| Compound | Symmetry | Method | Remark | Result | measured |
|---|---|---|---|---|---|
| Hf1 Ir3 Mg2 | Cmmm, No. 65 | r²SCAN | metallic, and in good metals electrons carry most of the heat | B/G 1.90; speed of longitudinal sound waves 4.64 km s⁻¹; transverse elastic wave velocity v<sub>t</sub> 2.58 km s⁻¹; average acoustic velocity 2.87 km s⁻¹; Debye temp. 342 K; lower limit of lattice thermal conductivity 0.87 W/(m·K) | - |
| Ge1 La6 S2 Se3 | C2/m, No. 12 | r2SCAN+rVV10 | - | imaginary part of the interband dielectric function at 0.5 eV 36; imaginary part of the interband dielectric function at 0.75 eV 12; imaginary part of the interband dielectric function at 1 eV 4.7; imaginary part of the interband dielectric function at 1.25 eV 3.6; imaginary part of the interband dielectric function at 1.5 eV 4.2; imaginary part of the interband dielectric function at 2 eV 4.7 | - |
| Ba1 In3 Ru1 | Pm-3m, No. 221 | r²SCAN | - | mean Bader basin volume V<sub>Bader</sub> of Ba 30.1 Å³; mean Bader basin volume V<sub>Bader</sub> of Ru 23.1 Å³; mean Bader basin volume V<sub>Bader</sub> of In 28.7 Å³ | - |
| Y2FeSn2 | C2/m | r²SCAN | - | Sn 5p electron count per atom (filled states) 3.1; band center ε_5p − E<sub>F</sub> of occupied Sn states -2.63 eV | - |
| PbSeO3 | P21/c | r²SCAN | - | volume per atom 16.1 Å3/atom | volume 15.87 Å³/atom (diffraction) |
| Al1 Ca2 S5 Sc1 | Cmc2<sub>1</sub>, No. 36 | r2SCAN shifted to the HSE06 gap | - | absorption threshold for vertical transitions at α = 1 μm⁻¹ 3.36 eV; theoretical absorption onset energy minus bandgap 0.49 eV; absorption threshold for vertical transitions at α = 10 μm⁻¹ 4.15 eV; direct optical absorption coefficient α at λ = 589 nm 0.00 per μm; ideal PCE at 0.5 μm absorber thickness (direct transitions only) 1.9 % | - |
| Na2 Ni1 O8 Se2 | P-1, No. 2 | r2SCAN+U | - | spontaneous magnetization 0.13 T | - |
| Ba1 In4 La1 Pd2 | Amm2, No. 38 | r²SCAN | - | average Bader charge of Ba 1.16 e; average Bader charge of La 1.45 e; average Bader charge of Pd -1.05 e; average Bader charge of In -0.13 e | - |
| Au3 La1 Zn1 | Pnma, No. 62 | r²SCAN | - | La 5d PDOS at E<sub>F</sub> (states/eV/La atom) 0.88; La 4f PDOS at E<sub>F</sub> (states/eV/La atom) 0.11; Au 5d PDOS at E<sub>F</sub> (states/eV/Au atom) 0.057; Zn 3d PDOS at E<sub>F</sub> (states/eV/Zn atom) 0.006 | - |
| ZrTi4Se8 | R-3m | r²SCAN | - | volume per atom 21.9 Å3/atom | - |
| Ag3CuS2 | I41/amd | HSE06 | - | theoretical lowest direct bandgap 0.96 eV; theoretical E<sub>gap</sub> with SO coupling 0.95 eV | band gap 1.05 eV (jalpaite, 298 K, direct), band gap 1.05 eV (tetragonal, 298 K, direct, approximate value) |
| Ca6 Mn1 N5 | P6<sub>3</sub>/mcm, No. 193 | r²SCAN | - | Mn 3d electron count per atom (filled states) 5.4; occupied Mn 3d band centre relative to the VBM -2.46 eV; N 2p electron count per atom (filled states) 4.7; occupied N 2p band centre relative to the VBM -2.12 eV | - |
| rhombohedral erbium oxide fluoride | - | r²SCAN | - | Er 5d electron count per atom (filled states) 1.1; occupied Er 5d band centre relative to the VBM -2.61 eV; O 2p electron count per atom (filled states) 4.9; occupied O 2p band centre relative to the VBM -1.19 eV; F 2p electron count per atom (filled states) 5.6; occupied F 2p band centre relative to the VBM -4.03 eV | - |
| In2 Ir1 Y1 | Cmcm, No. 63 | r²SCAN | - | theoretical E<sub>gap</sub> with SO coupling 0.00 eV | - |
| Br6 Cs2 Cu1 Mn1 | P4/nmm, No. 129 | HSE06 | - | theoretical VBM–CBM gap 1.16 eV | - |
| Sc8 Te1 | I4/mmm, No. 139 | r²SCAN | - | DOS(E<sub>F</sub>) 0.90 per eV per atom | - |
| Bi1 Ca3 Mn4 O12 | Pm, No. 6 | r2SCAN+U | - | magnitude of the spin contribution to the manganese magnetic moment in the presence of SOC 2.90 μ_B; total spin mag. moment incl. SO coupling 12.99 μB per formula unit | - |
| Co2 Pd1 Pt1 | Cmmm, No. 65 | r²SCAN | - | net magnetic moment μ 1.21 μB per atom | - |
| Al1 Rh2 Y2 | C2/c, No. 15 | r²SCAN | - | free-carrier plasma energy without interband screening 2.53 eV; smallest eigenvalue of the unscreened plasma frequency tensor 1.82 eV; lowest plasmon excitation energy 13.37 eV; LSPR quality factor −ε′/ε″ (λ = 633 nm) 0.04; fraction of incident sunlight absorbed by an opaque specimen 43 %; daylight transmission at 10 nm thickness 27 % | - |
| VO(SO<sub>4</sub>)·5H<sub>2</sub>O | Pmn2<sub>1</sub>, No. 31 | r2SCAN+U+rVV10 | - | distance to the convex hull 1 meV per atom; D<sub>calc</sub> 2.12 g/cm^3 | VOSO4(H2O)5 (minasragrite, P21/c): density 2.03 g/cm³ |
| Cu1 F6 Pu1 | P-1, No. 2 | r2SCAN+U | - | net magnetic moment μ 0.00 μB per atom | - |
| Ga1 Hf1 | Cmcm, No. 63 | r²SCAN | - | mean interband ε″ (800–2500 nm) 22 | - |
| C12H12BrPS | P-1 | r2SCAN+rVV10 | - | distance to the convex hull 179 meV per atom; cohesion energy 4.78 eV atom⁻¹; D<sub>calc</sub> 1.66 g/cm^3 | - |
| C<sub>20</sub>H<sub>10</sub>N<sub>4</sub>O<sub>4</sub> | Cmce, No. 64 | r2SCAN+rVV10 | - | hole effective mass along the b axis 5.1 m₀ | - |